Computed values

Task: estimate the TPSS result for Na2HfTeO6 (R-3, no. 148) (remark: doubtful: it includes the strain energy of another functional's geometry).
Answer: heat of formation -2.11 eV per atom

Task: estimate the MACE-MPA-0 (machine-learned potential) result for B19 TiPt (+2% biaxial (001) strain at constant perpendicular cell length) (remark: without LO-TO splitting).
Answer: highest phonon wavenumber at q = 0 (without LO–TO splitting) 192 cm⁻¹

Task: estimate the DFT-PBEsol result for InAlSb2 (P3m1, no. 156).
Answer: atomic volume 31.9 Å³/atom

Task: estimate the DFT (r2SCAN) result for CuAl2Se3Cl (Cm, no. 8).
Answer: heat of formation -0.98 eV per atom

Q: What does DD-r2SCANH+SOC give for BeZn4SeTe4 (Imm2) (-1.5% biaxial strain in the (001) plane)?
A: The theoretical lowest direct band-gap energy E_dir is 2.466 eV.

Q: What does DFT (r2SCAN) give for SbAlPAs (Cc) (on the lattice of TlAlPAs)?
A: The wavenumber of the lowest-lying optical phonon at the Brillouin zone centre (negative if imaginary) is 16.31 cm⁻¹.

Task: estimate the DFT (LDA) result for CsNaO (P4/nmm, no. 129) (remark: doubtful: it relaxed to a cell whose proportions differ from the given one's by over 8%).
Answer: electron effective mass m* 0.32 mₑ

Task: estimate the r2SCAN+D3(BJ) result for Hf3TeSe5 (P31m, no. 157) (remark: without LO-TO splitting).
Answer: highest phonon wavenumber at q = 0 (without LO–TO splitting) 216 cm⁻¹

Task: estimate the r2SCAN+SOC result for In3P2Sb (Imm2, no. 44).
Answer: theoretical lowest direct band-gap energy E_dir 0.263 eV

Task: estimate the DFT (LDA) result for AgAl3 (Pmmn, no. 59).
Answer: density of states within about 0.2 eV of the Fermi energy 0.285 states/eV per atom

Q: What does PBEsol+DMFT give for Nb2InC (R-3m, no. 166) (constrained to the Zr2InC lattice)?
A: The maximum long-time d-shell magnetic moment in the paramagnetic phase is 0.133 μB, the instantaneous d-shell moment (maximum over sites) is 1.712 μB and the mass enhancement m*/m is 1.111.

Task: estimate the DFT-PBEsol result for Ca3PN3 (P4/mmm).
Answer: wavenumber of the lowest-lying optical phonon at the Brillouin zone centre (negative if imaginary) -454.9 cm⁻¹

Q: What does MACE-MPA-0 (machine-learned potential) give for NaNbO3 (P4mm, no. 99)?
A: The atomic volume is 13.2 Å³/atom.
Experimentally, NaNbO3 (Pbcm) has a volume of 11.89 Å³/atom (diffraction).

Q: What does OFR2 give for Ni2AuPb (P4/mmm, no. 123)?
A: The heat of formation is 0.15 eV per atom.

Q: What does PBEsol+SOC give for Ra2YMoO6 (Fm-3m)?
A: The density of states within about 0.2 eV of the Fermi energy is 0.351 states/eV per atom.

Task: estimate the SevenNet-0 (machine-learned potential) result for La3AsPSe (C2/c, no. 15).
Answer: G_VRH 28.06 GPa, Young's modulus (Voigt–Reuss–Hill average) 73.85 GPa, ω_max(Γ) of the simulation cell 232.3 cm⁻¹, energy relative to the composition-weighted average of La3As2Se and La3P2Se in their Immm forms 0.604 meV per atom, isotropic Poisson ratio (VRH) 0.316 and polycrystalline longitudinal sound velocity 4.236 km s⁻¹